TlCuS in P4/nmm / r²SCAN (remark: without LO-TO splitting) / top zone-centre optical mode 268 cm^-1
La2HgO2Se2 in P42/nmc, tetragonal / HSE06 / calculated smallest direct gap 2.27 eV
Na2BaOsH6 in F-43m, cubic / r²SCAN / ε_inf 4.21 / lowest zone-centre optical mode frequency 108 cm^-1 / highest phonon frequency at Γ with the non-analytical term correction 1957 cm^-1 / mean polar phonon frequency 114 cm^-1
DySbOSe2 in Pmn21, orthorhombic / r²SCAN (remark: 4f moments left out) / magnetic moment 0.0 Bohr magnetons per atom
Mg3ZnO4 in Cmmm, orthorhombic / a calculation of effective masses (r2SCAN on HSE06's structure, without spin-orbit coupling) / smallest principal effective mass of holes 2.30 m_0 / largest principal effective mass of holes 4.78 m_0 / separation ΔE between the top valence band and the next lower band at the hole band edge 0.01 eV / smallest splitting between the lowest and next conduction bands near the conduction band minimum 3.59 eV / smallest separation ΔE_min to the next band for near-edge hole states 0.00 eV
AcBO3 in P21/m, monoclinic / r²SCAN / ρ_calc 6.78 g cm⁻³ / energy relative to competing phases 16 meV atom⁻¹ / cohesive energy of the solid 7.00 eV/atom
Zr4RuPt in I422, tetragonal, wavelength: 633, thickness: 10 / r²SCAN / CIELAB b* 2 / C* value in CIELAB colour space 2 / solar absorptivity of a planar surface 38 % / daylight transmittance at a film thickness of 10 nm 19 % / width of the spectral range with hyperbolic behavior 0.00 eV / polarised reflectance contrast ΔR at 633 nm 1 points
K2Se3 in Cmc21, orthorhombic / PBEsol / heat of formation -0.8 eV/atom
ScTi3N4 in I4/mmm, tetragonal / PBEsol with the coupling to phonons / electronic heat capacity coefficient γ_el 9.93 mJ/(mol K²)
Ti2CN in R-3m, rhombohedral / r²SCAN / ρ_calc 5.16 g cm⁻³ / energy relative to competing phases 1 meV atom⁻¹ / cohesive energy of the solid 6.94 eV/atom / density of states at the Fermi energy 0.33 per eV per atom
Nb2B3Cl in Cmcm, orthorhombic / r2SCAN+rVV10, from the Fermi surface / mean plasma energy ħω_p 4.20 eV
RbBrF2 in C2/m, monoclinic / HSE06 / calculated smallest direct gap 5.08 eV
Bi3TeI in R3m / r2SCAN+rVV10 / cell volume per atom 37 Å3/atom
NaOCN in R3m / PBE0 / heat of formation -1.0 eV/atom; vs lab value: formation enthalpy -405 kJ/mol (298.15 K, critically evaluated thermochemical data)
CsInSnTe4 in I-4, tetragonal / r²SCAN / ε_inf 5.87 / wavenumber of the softest optical phonon -23 cm^-1 / highest phonon frequency at Γ with the non-analytical term correction 206 cm^-1
LaPdSi2P in I4mm, tetragonal / r²SCAN / magnetic moment 0.0 Bohr magnetons per atom
ScHfTi2N4 in P63/mmc, hexagonal / r²SCAN / cell volume per atom 10 Å3/atom
BaLaNb2O6 in Fm-3m, cubic / r²SCAN / heat of formation -3.0 eV/atom
CaLaO(BO3) in Pnma / r²SCAN / calculated band-gap energy 4.4 eV
Tl3O2 in P-3m1, trigonal, wavelength: 633, thickness: 10 / r2SCAN, for the best-conducting or the mean polarisation / energy ħω_pl of the lowest plasma resonance (highest-conductivity or mean polarisation) 12.00 eV / interband onset energy (interband ε₂ = 1, best-conducting or average polarisation) 0.53 eV
RbKCl2F2 in I4mm, tetragonal / r²SCAN / heat of formation -2.0 eV/atom
HfMoB2 in Amm2, orthorhombic / r²SCAN / cell volume per atom 11 Å3/atom
Ba2Zn2Sb3 in I4/mmm / r2SCAN+rVV10, from the optical spectrum / plasma frequency ω_p of the free electrons 2.86 eV
Sb2O2(SO4) in C2, monoclinic / r2SCAN+D4 / magnetic moment 0.0 Bohr magnetons per atom